Calculated properties

PBEsol gives ordered Sc0.5Al0.5N in P4/nmm, No. 129 (biaxial ε_∥ = +1.6%, (001) plane) a S-wave velocity of the polycrystalline material of 6.234 km s⁻¹ and an elastic Debye temperature θ_D of 946.9 K.

PBE predicts that GaB2N2P in P3m1, No. 156 has an average electron effective mass of 0.42 m₀.

PBEsol predicts that PbFCl-type PbFI (remark: without LO-TO splitting) has a highest optical phonon frequency at Γ of 266 cm⁻¹.

PET-OMat-S (machine-learned potential) gives RuNiGe2 (ruthenium nickel germanide) in P4/mmm, No. 123 an incompressibility of 164 GPa.

PBEsol gives TiSiC2 in P3m1, No. 156 (ε_[0001] = -2%, uniaxial) a cell length a of 3.260 angstrom, a cell parameter along the c axis of 4.956 angstrom, a density of 3.641 g/cc, a mean distance to the closest neighbouring atom of 1.910 angstrom, a d_min(Ti–first shell) of 1.954 angstrom and a distance from Ti to its farthest first-shell neighbor of 2.106 angstrom.

MACE-MPA-0 (machine-learned potential) gives CaRh2P2 (calcium rhodium phosphide) in I4/mmm, No. 139 a mean atomic volume of 15.9 Å³/atom.

PET-OMAD-S (machine-learned potential) predicts that TaZr2C2N in P3m1, No. 156 has a polycrystalline shear modulus in the Voigt-Reuss-Hill approximation of 151.3 GPa, a VRH-averaged elastic modulus E of 376.1 GPa, a single-crystal elastic constant C11 of 440.1 GPa, a single-crystal elastic constant C12 of 131.8 GPa, a single-crystal elastic constant C13 of 163.1 GPa and a single-crystal elastic constant C33 of 396.0 GPa.

LDA gives wurtzite beryllium oxide in P6_3mc, No. 186 an average electron effective mass of 0.65 m₀.

PBEsol gives SrCa2NSb in P4/mmm a polycrystalline shear modulus in the Voigt-Reuss-Hill approximation of 47.95 GPa, a VRH-averaged elastic modulus E of 112.7 GPa, a maximum phonon frequency at Γ (simulation cell) of 314.8 cm⁻¹, a polycrystalline Poisson's ratio ν (Hill average) of 0.175, a longitudinal sound velocity v_l (polycrystalline) of 5.378 km s⁻¹ and a S-wave velocity of the polycrystalline material of 3.377 km s⁻¹.

PBEsol predicts that Cd2ZnS3 (cadmium zinc sulfide) in I-4m2, No. 119 has a density of 4.686 g/cc, a mean distance to the closest neighbouring atom of 2.431 angstrom, a cell length a of 3.991 angstrom, a cell parameter along the c axis of 17.20 angstrom and a mean S-site bond distance (CN = 4) of 2.459 angstrom.

r2SCAN+D3(BJ) gives CaZn2P2 (calcium zinc phosphide) in P-3m1, No. 164 an average electron effective mass of 0.33 m₀.

LDA gives B2NP in P-4m2 an incompressibility of 237 GPa.

r2SCAN gives PbGaSnH in P3m1 a frequency of the lowest Γ-point optical mode (negative values denote imaginary frequencies) of -74.46 cm⁻¹.

LDA gives boron nitride (BN) in F-43m, No. 216 (biaxial ε_∥ = +2%, (001) plane) an average electron effective mass of 0.39 m₀.

PBEsol gives silver (Ag) in Fm-3m, No. 225 (biaxial ε_∥ = +0.75%, (001) plane) (remark: doubtful) a near-Fermi-level density of states (DOS, window half-width ≈ 0.2 eV) of 0.265 states/eV per atom.

WC gives ε-tantalum nitride in P-62m, No. 189 (remark: doubtful) a near-Fermi-level density of states (DOS, window half-width ≈ 0.2 eV) of 0.096 states/eV per atom.

PBEsol+D3(BJ) predicts that fluorite-type AuIn2 (-3% equibiaxial strain in (001), other strain components zero) (remark: doubtful) has an energy relative to the unstrained structure of 27.34 meV per atom.

r2SCAN predicts that ordered Sn0.25Si0.75 in P-4m2, No. 115 (ε_[100] = -0.8%, uniaxial) has a mean atomic volume of 23.3 Å³/atom.

PBEsol predicts that HfNb2N3 (hafnium niobium nitride) in I4/mmm, No. 139 has a polycrystalline shear modulus in the Voigt-Reuss-Hill approximation of 134.5 GPa, a VRH-averaged elastic modulus E of 351.4 GPa, a single-crystal elastic constant C11 of 520.2 GPa, a single-crystal elastic constant C12 of 303.6 GPa, a single-crystal elastic constant C13 of 120.0 GPa and a single-crystal elastic constant C33 of 594.5 GPa.

PBEsol gives rhombohedral germanium telluride (pressurized to 3 GPa) (remark: without LO-TO splitting) a highest optical phonon frequency at Γ of 105 cm⁻¹. Experimentally, GeTe (rhombohedral, R3m) at ambient pressure has a highest zone-centre phonon of 122 cm⁻¹ (A1 mode, Raman).

PET-OMAD-S (machine-learned potential) gives wurtzite gallium nitride a polycrystalline shear modulus in the Voigt-Reuss-Hill approximation of 102.4 GPa, a VRH-averaged elastic modulus E of 258.8 GPa, a single-crystal elastic constant C11 of 333.5 GPa, a single-crystal elastic constant C12 of 130.2 GPa, a single-crystal elastic constant C13 of 86.33 GPa and a single-crystal elastic constant C33 of 366.8 GPa. As measured, it has a shear modulus of 123 GPa (isotropic average of measured elastic constants), a Young's modulus of 320 GPa, a C11 of 390 GPa (298 K), a C12 of 145 GPa (wurtzite, single crystal, bulk), a C13 of 106 GPa (wurtzite, single crystal, bulk) and a C33 of 398 GPa (wurtzite).

HSE06@PBE gives RbH in Fm-3m (on the lattice of CsH) a calculated smallest valence-to-conduction band gap at the same k-point of 3.842 eV. Experiment gives unstrained RbH (Fm-3m) a band gap of 4.91 eV (powder, optical transmission).

PBEsol predicts that AlB2-type yttrium diboride (+1.5% equibiaxial strain in (10-10), other strain components zero) (remark: without LO-TO splitting) has a highest optical phonon frequency at Γ of 622 cm⁻¹.

r2SCAN predicts that LaLiSi3 (lanthanum lithium silicide) in I4mm, No. 107 (remark: without LO-TO splitting) has a highest optical phonon frequency at Γ of 474 cm⁻¹.